1. C8H8I4 (P21/c), +3% uniaxial strain along [010]: HSE06+D3(BJ) computed minimum direct energy gap 3.605 eV, m_h* (harmonic average over directions) 1.307 mₑ
2. OSiSr3 (#62), -1.2% (001) biaxial strain: DFT (PBEsol) computed minimum direct energy gap 0.210 eV; vs experiment: unstrained OSiSr3 (Pnma): band gap = 0.84 eV (powder, diffuse reflectance)
3. BF15O3Te3 (#176), +3% (0001) biaxial strain, out-of-plane dimension fixed: evGW0@r2SCAN computed minimum direct energy gap 9.746 eV
4. chalcopyrite zinc tin diarsenide (#122): HSE06 hybrid DFT computed minimum direct energy gap 0.703 eV; vs experiment: band gap = 0.73 eV (chalcopyrite, 300 K)